Simulation summary

FrCs2I3Cl6 (space group C2/m) was studied in r2SCAN, where its E_form equals -1.37 eV/atom.
Within r2SCAN, Pd3In2Ge (space group P6/mmm) is found to have an E_form of -0.35 eV/atom.
CsRbSn2O3 (space group R-3m) was studied in r2SCAN, where its E_form equals -1.57 eV/atom.
Within HSE06, Ti2Ge (space group I4/mcm) is found to have an E_form of -0.63 eV/atom.
Within PET-OMAD-S (machine-learned potential), NbTaAl6 (space group C2/m) is found to have an E_form of -0.36 eV/atom.
Within SCAN, ScNi4Zn (space group F-43m) is found to have an E_form of -0.40 eV/atom.
Within rMS-RPBEl, Cs2SeF2Br2Cl2 (space group Fmmm) is found to have an E_form of -1.38 eV/atom.
Within r2SCAN, Cd2ZnS3 (space group P6_3mc) is found to have an E_form of -0.85 eV/atom.
As measured, ZrS2 (P-3m1) has a formation enthalpy of -573 kJ/mol (powder, assessed value from the OECD NEA thermochemical review). ZrS2 (space group C2/m) was studied in SCAN+rVV10, where its E_form equals -1.80 eV/atom.
TaPd2 (space group I4/mmm) was studied in HSE06 (remark: doubtful: it includes the strain energy of another functional's geometry), where its E_form equals -0.60 eV/atom.
NbAl (space group Cm) was studied in MACE-MPA-0 (machine-learned potential), where its E_form equals -0.25 eV/atom.
Within PBEsol, Rb2AgAuSe2 (space group P-6m2) is found to have an E_form of -0.65 eV/atom.
Within PBEsol, SrHgF4 (space group P4/mmm) ((1,1) superlattice) is found to have an E_form of -2.69 eV/atom.
CuAlSeS (space group Pm) was studied in r2SCAN, where its E_form equals -0.73 eV/atom.
Within MACE-MPA-0 (machine-learned potential), AlNO4 (space group P2_1) is found to have an E_form of -1.12 eV/atom.
Within PBEsol, CaPd2Ga3 (space group P6/mmm) is found to have an E_form of -0.67 eV/atom.